Computed values

Calculations on C₅₀H₄₈N₆Se₂ (P1̄) with r2SCAN+D3(BJ) yield a lowest optical phonon at the zone centre (negative if imaginary) of 32.86 cm⁻¹.
With PBEsol+D3(BJ), we obtain for RbKC₂O₂ (Cmcm) a mean electron mass of 0.64 m_e.
With MACE-MPA-0 (machine-learned potential), we obtain for Ta2MoCo6Al3 (P4/mmm) an energy of formation of -0.35 eV/atom.
With HSE06, we obtain for Co3N (P6322) a density of states within about 0.2 eV of the Fermi level of 0.094 states/eV per atom, a spin polarisation near the Fermi level of 35.79 % and a largest spin moment on one atom of 1.476 μB.
Calculations on CsRbPdSi₂ (P3m1) with PBEsol yield a mean electron mass of 0.36 m_e.
Calculations on TiTaFeRh (F4̄3m) with LDA yield a volume of 13.9 Å³/atom.
With MACE-MPA-0 (machine-learned potential), we obtain for MgYRh2Ga2 (P-3m1) an energy of formation of -0.74 eV/atom.
Calculations on RbCuMnTe2 (I-4m2) (+2.4% uniaxial strain along [001]) with HSE06 yield a calculated band gap of 1.76 eV.
With r2SCAN+D3(BJ), we obtain for C₃H₆O (P2₁/c) (at 6 GPa) (remark: doubtful) a hole mass (harmonic mean over directions) of 3.613 m_e.
Calculations on ScRh₂Ga₄ (R3̄m) with optPBE-vdW yield an energy of formation of -0.62 eV/atom.
With r2SCAN, we obtain for Mo4CrW5Co2 (C2/m) (on the lattice of Mo4Mn5CrCo2) an elastic Debye temperature of 490.4 K.
With PBE0, we obtain for Ge₄SSe₃ (Pm) (ε_[010] = +2%, uniaxial) a calculated smallest direct gap of 2.383 eV.
With r2SCAN, we obtain for Mg₂GaAl₃O₈ (R3m) (remark: doubtful) a hole mass (harmonic mean over directions) of 1.978 m_e.
With r2SCAN, we obtain for Sr₂NiCu (P6₃/mmc) a bulk modulus of 26 GPa.
Calculations on Fr₄NaAg₃S₄ (C2/m) with r2SCAN yield a shortest distance from Fr to its first shell of neighbours of 3.576 Å and a longest distance from Fr to its first shell of neighbours of 4.170 Å.
Calculations on Nb₂RuMo (P4/mmm) with PBEsol yield a lowest optical phonon at the zone centre (negative if imaginary) of 124.3 cm⁻¹.
With r2SCAN, we obtain for HfTi5C4 (P3m1) (at 4 GPa) a lattice constant a of 3.078 Å, a lattice constant c of 15.16 Å, a density of 6.218 g/cm³, a mean distance to the nearest neighbour of 2.105 Å, a shortest distance from Ti to its first shell of neighbours of 2.058 Å and a longest distance from Ti to its first shell of neighbours of 2.203 Å.
With PBEsol, we obtain for CuHg₂AlSe₄ (Cm) (ε_[001] = +1%, uniaxial) an energy relative to the unstrained cell of 0.332 meV/atom and a uniaxial stress, positive in tension of 0.457 GPa.
With HSE06, we obtain for Sr₃RuFe₂O₉ (P3̄m1) a calculated band gap of 0.00 eV.
With HSE06, we obtain for cubic BN (applied [110]–[001] shear of +2.4%) a calculated smallest direct gap of 10.20 eV, a median energy of the optical transitions of 14.39 eV, an energy relative to the unstrained cell of 5.043 meV/atom and a shear stress of 11.58 GPa. In experiments on BN (hexagonal (layered), P63/mmc), the smallest direct gap is 6.42 eV (film, 300 K, photocurrent excitation spectroscopy).
Calculations on MgZn₃STe₃ (Amm2) (ε_[100] = -2%, uniaxial) with GW (G0W0 from PBE) yield a calculated band gap of 1.28 eV.
Calculations on MgNi₂Si₃ (I4/mmm) with r2SCAN yield a volume of 14.2 Å³/atom.
With LDA, we obtain for NaHS (Pmc21) (remark: doubtful) a hole mass (harmonic mean over directions) of 1.409 m_e.
With PBEsol, we obtain for Hf₆CrSn₂ (P6̄2m) ((101̄0) biaxial strain, ε∥ = +3.6%, ε⊥ = 0) a reflectance at 589 nm of 52.10 %, a refractive index at 589 nm of 3.550, an extinction coefficient at 589 nm of 2.991, a refractive index at 193 nm of 1.600 and an extinction coefficient at 193 nm of 2.410.
Calculations on RbNa₂Au₃BiAs (R3m) with r2SCAN yield a volume of 26.4 Å³/atom.
Calculations on Ni₂CuIn₅ (Imm2) (at 4 GPa) with HSE06 yield a density of states within about 0.2 eV of the Fermi level of 0.341 states/eV per atom.
With r2SCAN, we obtain for KPF₆ (R3̄) (applied [0001]–[112̄0] shear of +3.6%) a mean distance to the nearest neighbour of 1.770 Å, a shortest distance from F to its first shell of neighbours of 1.617 Å and a longest distance from F to its first shell of neighbours of 1.619 Å.
With r2SCAN, we obtain for AgSe (I4/m) (ε_[001] = +1.2%, uniaxial) a density of states within about 0.2 eV of the Fermi level of 0.341 states/eV per atom, an energy relative to the unstrained cell of 1.263 meV/atom and a uniaxial stress, positive in tension of 1.371 GPa.
With rVV10, we obtain for C₂₆H₁₂Br₄FeO₂S₁₂ (C2/c) a volume of 14.9 Å³/atom. In the lab, it shows a volume of 15.47 Å³/atom (296 K, diffraction).
With SevenNet-0 (machine-learned potential), we obtain for Cs₃RhF₆ (C2/m) (ε_[010] = -2%, uniaxial) a volume of 22.1 Å³/atom.
Calculations on Fe2Pt2Ni7 (C2/m) with PBEsol yield a mean distance from the Fe site to its 12 nearest neighbours of 2.490 Å.
With r2SCAN, we obtain for TaCo2 (Fd-3m) (at 12 GPa) a density of states within about 0.2 eV of the Fermi level of 0.789 states/eV per atom, a spin polarisation near the Fermi level of 20.97 % and a largest spin moment on one atom of 1.439 μB.